Computed values

Sb$_4$SSe$_2$Te$_3$ in Cm, (001) biaxial strain, ε = -1%
functional: PBE+D3(BJ)
volume: 28.0 Å^3/atom

Au6CdZrSe6 in R3
functional: DFT (PBE)
calculated band-gap energy: 0.48 eV

LiBiF4 in R-3m
functional: PET-MAD-S 1.6+D3(BJ) (machine-learned potential)
modulus of rigidity (Hill average): 19.57 GPa
polycrystalline Young's modulus (Hill): 52.17 GPa
elastic stiffness constant C$_{11}$: 114.0 GPa
elastic stiffness constant C$_{12}$: 68.27 GPa
elastic stiffness constant C$_{13}$: 32.77 GPa
elastic stiffness constant C$_{33}$: 46.37 GPa

FeCo$_7$ in P4/mmm, [110]–[001] shear strain: +3.38%
functional: DFT (PBE)
avg. NN distance r$_{NN}$: 2.445 angstrom
shortest bond length from Co to its first coordination sphere: 2.431 angstrom
first-shell Co bond distance (max.): 2.619 angstrom

Ba$_2$LaAsO$_6$ in Fm$\bar{3}$m
functional: WC
remark: doubtful
reciprocal of the direction-averaged inverse hole effective mass: 1.614 m₀

dicobalt silicide in P6$_3$/mmc
functional: rev-vdW-DF2
volume: 10.5 Å^3/atom
experiment: Co2Si (Pnma): volume = 10.89 Å³/atom (diffraction)

Ba$_2$TiSnO$_6$ in P4/mmm, +2.4% (001) biaxial strain, out-of-plane dimension fixed
functional: PET-MAD-S 1.6+D3(BJ) (machine-learned potential)
total energy per atom referenced to zero strain: 18.09 meV atom⁻¹
average of the two in-plane principal stresses (tension taken as positive): 8.519 GPa

Fe$_3$CoPdNi in Cm, +1.2% uniaxial strain parallel to [001]
functional: DFT (PBEsol)
N(E) within ~0.2 eV of E$_F$: 0.853 states/eV per atom
spin polarisation in the vicinity of the Fermi level: -57.17 %
maximum local spin moment: 2.691 Bohr magnetons
total energy per atom referenced to zero strain: 1.152 meV atom⁻¹
σ$_{uniaxial}$ (tensile > 0): 2.400 GPa